Formula, Symmetry, System, Method, Remark, Result, observed
BiGeLu, Cmcm, -, SevenNet-l3i5 (machine-learned potential), -, lowest zone-centre optic mode frequency (negative when imaginary) 26.83 1/cm, -
CdHgTe4Zn2, P3m1, -, DFT-r2SCAN, doubtful, c-axis phonon thermal conductivity κph at T = 300 K 1.166 W/m·K, -
Al5CoZr, P4/mmm, -, DFT-PBEsol, -, lowest zone-centre optic mode frequency (negative when imaginary) 171.5 1/cm; ρph(300 K) in the ab plane 8.256 μΩ-cm; c-axis electron-phonon resistivity at 300 K 14.59 μΩ-cm; EPC constant λ 0.198; electron MFP at 300 K 16.43 nm, -
zinc blende beryllium selenide, F-43m, -, evGW0@PBEsol, -, calculated bandgap energy 3.66 eV, band gap 4.2 eV
C2NVW2, Amm2, -, DFT-r2SCAN, -, calculated bandgap energy 0.00 eV, -
SnMoGe2, Pmc21, -, DFT-r2SCAN, -, enthalpy of formation 0.34 eV atom⁻¹, -
CSY2, R3m, -, DFT-HSE06, -, calculated minimum vertical band gap 1.073 eV, -
SbGa3P3As, R3m, -, DFT-PBEsol, without LO-TO splitting, highest optical phonon frequency at Γ 362 1/cm, -
ordered Cd0.8Zn0.2Te, Imm2, -, PET-MAD-S 1.6 (machine-learned potential), -, "lowest zone-centre optic mode frequency (negative when imaginary) 27.97 1/cm; κl,avg (300 K) 4.107 W/m·K; isotopically pure lattice thermal conductivity κ_pure at 300 K, averaged over x, y and z 4.160 W/m·K", -
Cu4IrTi, F-43m, -, DFT-PBEsol, -, lowest zone-centre optic mode frequency (negative when imaginary) 89.55 1/cm; EPC constant λ 0.367; electron MFP at 300 K 3.323 nm, -
cubic BaF2, Fm-3m, +1.6% biaxial strain in the (110) plane, evGW@r2SCAN, -, calculated bandgap energy 10.90 eV, "unstrained BaF2 (cubic fluorite, Fm-3m): band gap 11.0 eV"
Ge2Si2TiW, F222, -, DFT-PBEsol, -, lowest zone-centre optic mode frequency (negative when imaginary) 129.5 1/cm; EPC constant λ 0.456; electron MFP at 300 K 5.473 nm, -
zinc silicon nitride (ZnSiN2), R3m, -, DFT-PBEsol, -, elastic stiffness c13 95.78 GPa; elastic stiffness c33 368.9 GPa; elastic stiffness c44 77.09 GPa; Poisson's ratio from the Hill-averaged bulk and shear moduli 0.285; polycrystalline longitudinal elastic wave velocity vl 8.001 km/s; S-wave velocity of the polycrystalline material 4.388 km/s, -
ordered HfIn0.5Al0.5, I-4m2, -, DFT-r2SCAN, -, calculated bandgap energy 0.00 eV, -
In7Sn2, P-31m, "biaxial ε∥ = +1.6%, (11-20) plane", DFT-r2SCAN, -, calculated bandgap energy 0.00 eV, -
CO3Rb, R-3c, -, PET-OMat-S (machine-learned potential), -, atomic volume 21.3 Å³ per atom, CO3Rb (P21/c): volume 15.37 Å³/atom (diffraction)
IrLuSi3, I4mm, -, PET-OMat-S (machine-learned potential), -, Hill-averaged shear modulus GH 44.78 GPa; modulus of elasticity (Hill average) 120.7 GPa; elastic stiffness c11 163.5 GPa; elastic stiffness c12 112.3 GPa; elastic stiffness c13 102.6 GPa; elastic stiffness c33 236.7 GPa, -
BiNa2O4Y, P2/m, P = 2.5 GPa, DFT-HSE06, -, atomic volume 14.0 Å³ per atom, -
AsLi2O4Tl, I-42m, -, DFT-PBEsol, without LO-TO splitting, highest optical phonon frequency at Γ 755 1/cm, -
HfRuNiSi2, I-4m2, -, PBEsol+SOC, -, DOS within ~0.2 eV of EF 0.459 states/eV per atom, -
wurtzite BP, P63mc, -0.8% uniaxial strain along [11-20], GFN1-xTB (tight binding), -, calculated bandgap energy 2.49 eV, "unstrained BP (zinc blende, F-43m): band gap 2.0 eV"
Au2SSnTe3Zn, Cm, -, AM05, -, DOS within ~0.2 eV of EF 0.165 states/eV per atom, -
InPbS3, P-31m, -, r2SCAN+D3(BJ), -, ρ 5.009 g cm⁻³; nearest-neighbor distance averaged over all atoms 2.551 Å; lattice parameter a 6.625 Å; lattice parameter c 7.295 Å; average of the 4 shortest interatomic distances from the Pb site 2.647 Å, -
lanthanum trialuminide (LaAl3), Pm-3m, -, SG4, -, atomic volume 21.3 Å³ per atom, -